Simulation summary

[DFT-PBEsol] rhombohedral NiAg in R3̄m, no. 166: average Fermi velocity = 3.161 10⁵ m/s, largest local magnetic moment (spin contribution) = 0.244 μB
[DFT (LDA)] CaCuOS in Pmmm: average Fermi velocity = 5.797 10⁵ m/s
[DFT-PBEsol] hcp Ir in P63/mmc (remark: doubtful): average Fermi velocity = 5.362 10⁵ m/s
[PBE+D4] BiSe3 in P4/mmm, on the lattice of AuSe3 (remark: doubtful): average Fermi velocity = 11.66 10⁵ m/s
[DFT-PBE] HgZn2Sn in F-43m: average Fermi velocity = 11.32 10⁵ m/s
[r2SCAN+rVV10] ZrBr in R-3m, +2.4% biaxial strain in the (0001) plane, other dimensions held: average Fermi velocity = 1.613 10⁵ m/s
[SCAN] AuCu3-type ScIn₃ in Pm3̄m, no. 221, biaxially strained by -1.5% in the (111) plane (remark: doubtful): average Fermi velocity = 6.146 10⁵ m/s
[DFT-PBE] hexagonal HfZrN₂ in P6̄m2, no. 187, in the HfTiN₂ lattice (remark: doubtful): average Fermi velocity = 5.229 10⁵ m/s
[DFT (LDA)] tetragonal InBi in P4/nmm, no. 129, biaxially strained by +1.5% in the (001) plane (remark: doubtful: the k-mesh, or the interpolation on it, may be too coarse): average Fermi velocity = 6.229 10⁵ m/s
[DFT-r2SCAN] cubic HfSi in Pm3̄m, no. 221 (remark: doubtful): average Fermi velocity = 3.240 10⁵ m/s
[DFT-PBEsol] B11 TiAg (remark: doubtful): average Fermi velocity = 2.501 10⁵ m/s
[DFT-r2SCAN] MgPb in Pmma: average Fermi velocity = 12.04 10⁵ m/s
[DFT (LDA)] cubic NiCu in Pm3̄m, no. 221: average Fermi velocity = 2.065 10⁵ m/s, largest local magnetic moment (spin contribution) = 0.000 μB
[DFT-r2SCAN] trigonal W₂Cr in P3̄m1, no. 164 (remark: doubtful): average Fermi velocity = 4.824 10⁵ m/s
[DFT-PBE] CdRuP2 in R3m: average Fermi velocity = 3.525 10⁵ m/s
[DFT-r2SCAN] B2 IrAl: average Fermi velocity = 5.044 10⁵ m/s, melting point = 2591 K; vs measured: melting point = 2393 K (phase-diagram study by thermal analysis)
[DFT-PBEsol] trigonal NiAgCu in P3m1, no. 156 (remark: doubtful): average Fermi velocity = 4.670 10⁵ m/s
[DFT-PBE] HgHfNSb in P3m1, on the lattice of HgTiNSb: average Fermi velocity = 3.645 10⁵ m/s
[DFT-PBE] CsCl-type LiAu in Pm-3m, +3% shear strain between [001] and [110] (remark: doubtful): average Fermi velocity = 8.853 10⁵ m/s
[DFT-PBEsol] tetragonal CaSnGe₂ in P4/mmm, no. 123 (remark: doubtful): average Fermi velocity = 6.598 10⁵ m/s
[DFT-PBEsol] orthorhombic MnFeNi in Imm2, no. 44, biaxially strained by -1.2% in the (001) plane (remark: doubtful): average Fermi velocity = 2.176 10⁵ m/s, E_strain = 5.738 meV atom⁻¹, average of the two in-plane principal stresses (tension taken as positive) = -7.638 GPa
[DFT-PBEsol] monoclinic GaAl in C2/m, no. 12, biaxially strained by +2% in the (001) plane: average Fermi velocity = 13.08 10⁵ m/s, E_strain = 5.534 meV atom⁻¹, average of the two in-plane principal stresses (tension taken as positive) = 2.418 GPa
[DFT-PBEsol] rhombohedral GaBAsSb in R3m, no. 160, at 1 GPa (remark: doubtful): average Fermi velocity = 9.286 10⁵ m/s
[rSCAN] 4H-Ag in P63/mmc, started as P63/mmc (remark: doubtful): average Fermi velocity = 14.49 10⁵ m/s